crystal, symmetry, method, result, experiment
monoclinic LiCrGe2O6, P21/c, rVV10, C33 162 GPa; C44 54.1 GPa; C66 62.0 GPa, -
cubic Eu3S4, I-43d, vdW-DF2, length of lattice vector a 8.838 Å, a = 8.314 Å (diffraction)